ScGeNO2 (space group I212121), on the lattice of ScHfNO2 by HSE → mean electron mass 0.42 m_e
monoclinic K2CaSnSe4 (space group P2/m, #10) by HSEsol → calculated band gap 0.70 eV
CdHgSSe (space group Ima2), +1% biaxial strain in the (001) plane by GGA-PBEsol → energy relative to the unstrained cell 0.606 meV/atom, mean in-plane stress, positive in tension 0.372 GPa
rhombohedral CaGa2 (space group R-3m, #166) by r²SCAN → energy of formation -0.24 eV/atom; vs expt.: CaGa2 (P63/mmc): formation enthalpy -116 kJ/mol, or -0.402 eV per atom (give or take 0.05, at 298 K, by liquid-gallium solution calorimetry)
monoclinic Mg6Te5Se (space group C2/m, #12) by GGA-PBEsol (remark: doubtful) → mean electron mass 0.22 m_e
trigonal Sr3Ag2Zn2Sb4 (space group P-3m1, #164), [1-100], [0001] shear strain component = +2.25% by BLYP → density of states within about 0.4 eV of the Fermi level 0.075 states/eV per atom
cubic Pt7Cu (space group Fm-3m, #225), P = 5 GPa by vdW-DF-cx → calculated band gap 0.00 eV
trigonal HfMoSi2C4 (space group P3m1, #156), same cell size and shape as TiMoSi2C4 by MACE-MPA-0 (machine-learned potential) → elastic constant C11 321.2 GPa, elastic constant C12 143.2 GPa, elastic constant C13 204.1 GPa, elastic constant C33 125.5 GPa, elastic constant C44 19.09 GPa